DFT results

[r²SCAN] PtPd2Zn6 in C2/m: unit-cell parameter a = 8.934 angstrom, unit cell dimension b = 3.871 angstrom, c-axis lattice parameter = 7.996 angstrom, mass per unit volume = 10.54 g/cm3, average distance from each atom to its closest neighbor = 2.573 angstrom, conventional-cell β = 114.2 deg
[HSE] YNiLi in Pmma: density of states N(E) averaged over approximately EF ± 0.2 eV = 0.579 states/eV per atom
[HSE] KTaO3 in R-3: transverse sound velocity vt of the polycrystalline aggregate = 2.500 km s⁻¹, Debye temperature from elastic constants = 334.5 K; vs observed: KTaO3 (cubic perovskite, Pm-3m): Debye temperature = 594 K (from elastic constants, low-temperature limit)
[SevenNet-0 (machine-learned potential)] NbPt2 in Immm: mean atomic volume = 16.3 A^3/atom; vs observed: volume = 15.60 Å³/atom (diffraction)
[r²SCAN] La2Pd4Al3Si in P-4m2: unit-cell parameter a = 4.384 angstrom, c-axis lattice parameter = 10.08 angstrom, mass per unit volume = 6.965 g/cm3, average distance from each atom to its closest neighbor = 2.676 angstrom, minimum distance from Pd to its nearest neighbors = 2.518 angstrom, longest Pd bond length in the first coordination shell = 2.556 angstrom
[SOGGA] BaCrF6 in R-3m, FM state (remark: doubtful: it includes the strain energy of another functional's geometry): formation enthalpy = -3.04 eV per atom
[MACE-MPA-0+D3(BJ) (machine-learned potential)] Li3NbO4 in C2/m: mean atomic volume = 9.4 A^3/atom; vs observed: volume = 9.48 Å³/atom (300 K, diffraction)
[r2SCAN+D3(BJ)] C12H4N2S2 in P-1: formation enthalpy = 0.20 eV per atom